HSE06 gives rhombohedral LaAlH6 (R-3m, No. 166) (-0.5% biaxial strain in the (0001) plane) a computed smallest direct gap of 4.137 eV. LDA gives tetragonal Pb4Al2TaNbO12 (I4/mmm, No. 139) a computed smallest direct gap of 1.085 eV. GW (G₀W₀@PBEsol) predicts that RbSbF6 (R-3) (+2.4% biaxial strain in the (10-10) plane) has a computed smallest direct gap of 9.494 eV. revPBE+D3(BJ) gives rock-salt CdS (Fm-3m) a computed smallest direct gap of 1.709 eV. Experimentally, CdS (P63mc) has a band gap of 2.4 eV (295 K). HSE06@PBE gives rhombohedral In2GaAlO6 (R3, No. 146) (+2% biaxial strain in the (0001) plane) a computed smallest direct gap of 3.713 eV. r2SCAN+D3(BJ) gives trigonal BaAlSiH (P3m1, No. 156) (+1% biaxial strain in the (10-10) plane) a computed smallest direct gap of 1.374 eV. HSE06@PBE gives rhombohedral KIO3 (R3m) (started as R3) a computed smallest direct gap of 3.494 eV. Experiment gives KIO3 (P1) an optical gap of 4.02 eV (single crystal, 298 K, optical absorption edge). GFN1-xTB (tight binding) gives Ag5Cl3I2 (Immm) (+1% biaxial strain in the (001) plane) a computed smallest direct gap of 1.549 eV. HSE06@PBE predicts that rhombohedral Li2TaAsO6 (R3, No. 146) (+2.4% biaxial strain in the (0001) plane, other dimensions held) has a computed smallest direct gap of 4.476 eV. MS2 predicts that tetragonal Mg2SSe (P-4m2, No. 115) has a computed smallest direct gap of 3.475 eV. LDA gives rhombohedral SrAl2HfO6 (R32, No. 155) (at 4 GPa) a computed smallest direct gap of 3.813 eV. PW91 gives Sn2Ge2SSe3 (Pm) (at 1 GPa) a computed smallest direct gap of 0.800 eV. LDA gives Sn3GeO4 (Cm) (remark: doubtful: the cell's symmetry or starting geometry may have kept it from a lower structure) a computed smallest direct gap of 1.578 eV. GW (G₀W₀@PBE) gives YBi2O4Cl (P4/mmm) a computed smallest direct gap of 2.439 eV. r2SCAN gives rhombohedral Ga3AlAs4 (R3m, No. 160) a computed smallest direct gap of 1.156 eV. When Ga0.75Al0.25As (alloy, F-43m) is measured, the band gap is 1.81 eV (film, 300 K, direct, reflectivity). GLLB-SC gives W3MoTe8 (Pmm2) a computed smallest direct gap of 1.191 eV. GFN1-xTB (tight binding) gives alpha-silicon nitride (P31c, No. 159) (-0.75% biaxial strain in the (0001) plane) a computed smallest direct gap of 4.929 eV. In experiments on unstrained Si3N4 (P31c), the optical gap is 5.6 eV (powder, diffuse reflectance edge). GW (G₀W₀@PBE) predicts that wurtzite magnesium selenide has a computed smallest direct gap of 3.978 eV. In the lab, MgSe (zincblende, F-43m) shows a band gap of 4.0 eV. HSE06@PBE predicts that cubic double perovskite Sr2ZnMoO6 (-1% biaxial strain in the (110) plane) has a computed smallest direct gap of 4.108 eV. LDA gives gallium(III) nitride (GaN) a computed smallest direct gap of 1.957 eV. In experiments on it, the band gap is 3.4 eV (wurtzite, at Γ). r2SCAN gives orthorhombic scandium tantalate (ScTaO4) (Cmc21, No. 36) (at 5 GPa) a computed smallest direct gap of 4.351 eV. HSE06@PBE predicts that rhombohedral InGaO3 (R3c, No. 161) has a computed smallest direct gap of 3.345 eV. In experiments on InGaO3 (β-Ga2O3 type, C2/m), the band gap is 3.3 eV (approximate). HSE06 gives monoclinic AlScTa2O8 (P2, No. 3) a computed smallest direct gap of 5.457 eV. HSE06 gives trigonal ScAl3O6 (P-3m1, No. 164) (-3% biaxial strain in the (0001) plane, other dimensions held) a computed smallest direct gap of 6.657 eV. HSE06@PBE predicts that nitratine (sodium nitrate) (-2.4% biaxial strain in the (0001) plane) has a computed smallest direct gap of 5.525 eV. HSE06 gives tetragonal hafnium titanate (HfTiO4) (I-4m2, No. 119) a computed smallest direct gap of 4.004 eV. HSE06@PBE gives hexagonal SnMoS4 (P-6m2, No. 187) a computed smallest direct gap of 1.572 eV. PBEsol predicts that monoclinic YSc6AlN8 (C2/m, No. 12) (+1.6% uniaxial strain along [001]) (remark: doubtful: the gap is so narrow that the bands may be crossed or inverted) has a computed smallest direct gap of 0.115 eV. PBEsol gives GeSb2Se4 (R3m) a computed smallest direct gap of 0.325 eV. r2SCAN predicts that monoclinic Pb6Zn2S3Se5 (Pm, No. 6) (on the lattice of Pb6Cd2S3Se5) has a computed smallest direct gap of 0.859 eV. PBE predicts that trigonal MgZnO2 (P3m1, No. 156) (+2% biaxial strain in the (0001) plane, other dimensions held) has a computed smallest direct gap of 1.609 eV. Measurements on MgZnO2 (alloy, P63mc) find a band gap of 4.5 eV (film). HSE06@PBE predicts that hexagonal In2SeS (P-6m2, No. 187) has a computed smallest direct gap of 1.071 eV.